compound & space group & case & theory & theoretical smallest direct gap [eV] & observed \\
\hline
scheelite-type NaO4I & I41/a & -1.5% biaxial strain in the (001) plane & HSE06@PBE & 3.943 & - \\
ScY2AlN4 & P4mm & - & TPSS & 0.275 & - \\
AlTaO4 & No. 36 & - & HSE03 & 4.580 & - \\
monoclinic ZrO2 & No. 14 & +2.25% biaxial strain in the (001) plane & HSE06@PBE & 5.521 & unstrained ZrO2 (monoclinic, P21/c): smallest direct gap 5.3 eV (electron energy loss spectroscopy) \\
CsCl-type CsBr & No. 221 & - & GW (G₀W₀@LDA) & 6.489 & band gap 7.3 eV (CsCl type, mostly low-temperature values) \\
Pb5CdTe6 & C2/m & +3% uniaxial strain along [010] & HSEsol & 1.277 & - \\
SiGe & P3m1 & at 1 GPa & DFT (PBEsol) & 0.401 & - \\
Mo2SSe3 & - & two-dimensional (2D) nanosheet & DFT (PBEsol) & 1.587 & - \\
KNaTiF6 & F-43m & - & r2SCANh & 6.403 & - \\
BaTiO3 & No. 38 & - & GW (G₀W₀@PBE) & 3.938 & BaTiO3 (P4mm): smallest direct gap 3.05 eV (298 K, optical absorption) \\
HfGeO4 & No. 115 & on the lattice of HfZrO4 & B3LYP & 1.691 & - \\
MgCd2ZnO4 & No. 156 & - & r2SCAN+D3(BJ) & 0.484 & - \\